DFT results

Fe2La4OsRhSi8 (No. 8) by DFT-PBEsol => volume 18.1 Å³/atom
Mo4W5 (No. 139) by DFT-r2SCAN => lattice constant a 9.493 Å, lattice constant c 3.166 Å, density 15.17 g/cm³, mean distance to the nearest neighbour 2.739 Å, shortest distance from W to its first shell of neighbours 2.740 Å, longest distance from W to its first shell of neighbours 2.742 Å
NbO5V (No. 129) by DFT-HSE06 => volume 13.4 Å³/atom
Co2Ge2U (No. 139), +0.8% biaxial strain in the (001) plane by DFT (LDA) (remark: doubtful: the cell isn't fully relaxed) => density of states within about 0.2 eV of the Fermi level 1.851 states/eV per atom, spin polarisation near the Fermi level 60.74 %, largest spin moment on one atom 1.219 μB, energy relative to the unstrained cell 1.166 meV/atom, mean in-plane stress, positive in tension 2.151 GPa
CaFe2O5Y (No. 123) by PBEsol+DMFT => calculated band gap 0.00 eV
BeTe2Zn (No. 33) by AM05 (remark: doubtful) => electron effective mass 0.37 m_e
Heusler Co2MnSi (No. 225) by DFT-PBEsol => formation energy -0.49 eV/atom [measured: formation enthalpy -169.6 kJ/mol (powder, 298 K, high-temperature direct synthesis calorimetry)]
As2S2Se (R3m), +1% biaxial strain in the (0001) plane, other dimensions held by PBEsol+D3 => hole mass (harmonic mean over directions) 0.483 m_e
Cr3SiU2 (No. 194) by DFT-r2SCAN => volume 15.0 Å³/atom
AgAlAu (No. 42) by DFT-r2SCAN => density of states within about 0.4 eV of the Fermi level 0.232 states/eV per atom
C20H18 (C2) by GLLB-SC => calculated smallest direct gap 4.614 eV
HfNbCSb (P-3m1) by PBEsol+DMFT => largest lasting moment of a d shell in the paramagnet 0.071 μB, largest instantaneous moment of a d shell 1.702 μB, mass enhancement of the quasiparticles 1.039